When rock-salt lanthanum monosulfide is calculated with PBEsol, the D_calc is 5.792 g/cm^3, the avg. NN distance rNN is 2.905 Å, the a-axis length is 5.809 Å and the S-site bond length averaged over the 6 nearest neighbours is 2.905 Å. When it is measured, the density is 5.61 g/cm³ (x-ray) and a = 5.788 Å (diffraction).
We ran PBEsol on SbSn2 (P2) and found that its D_calc is 7.279 g/cm^3, its avg. NN distance rNN is 3.044 Å, its a-axis length is 3.145 Å, its cell parameter along the b axis is 25.23 Å, its lattice constant c is 4.408 Å and its conventional unit cell angle β is 110.5 degrees.
We ran PBEsol on Au3In3N2P2 (P4mm, no. 99) and found that its D_calc is 9.098 g/cm^3, its avg. NN distance rNN is 2.316 Å, its a-axis length is 4.190 Å, its lattice constant c is 10.66 Å and its average distance from the P site to its first coordination shell is 3.271 Å.
When rock-salt indium nitride (Fm-3m, no. 225) (+0.75% uniaxial strain along [001]) is calculated with r2SCAN, the D_calc is 8.419 g/cm^3, the avg. NN distance rNN is 2.326 Å, the smallest first-neighbour distance of nitrogen is 2.326 Å, the longest N bond length in the first coordination shell is 2.349 Å and the mean transverse normal strain is -0.229 %. Measurements on unstrained InN (P63mc) find a density of 6.81 g/cm³ (298 K).
When NaLaTi2O6 (Imm2) is calculated with r2SCAN, the D_calc is 5.093 g/cm^3, the avg. NN distance rNN is 2.044 Å, the a-axis length is 5.474 Å, the cell parameter along the b axis is 7.687 Å, the lattice constant c is 5.480 Å and the shortest distance between titanium and a neighbouring atom is 1.948 Å.
When AgIn2 (I4/mmm, no. 139) (started as Fmmm) is calculated with PBE, the D_calc is 8.055 g/cm^3, the avg. NN distance rNN is 3.055 Å, the a-axis length is 3.286 Å, the lattice constant c is 12.89 Å and the shortest distance between silver and a neighbouring atom is 3.055 Å.
We ran PBE on Cd2ClSb (R-3m, no. 166) and found that its D_calc is 5.711 g/cm^3, its avg. NN distance rNN is 2.985 Å, its a-axis length is 4.345 Å, its lattice constant c is 20.39 Å and its Sb-site bond length averaged over the 6 nearest neighbours is 2.937 Å.
When AgSn4 (P-6m2, no. 187) is calculated with PBEsol, the D_calc is 7.952 g/cm^3, the avg. NN distance rNN is 3.136 Å, the a-axis length is 3.290 Å, the lattice constant c is 25.95 Å and the Sn-site bond length averaged over the 12 nearest neighbours is 3.285 Å.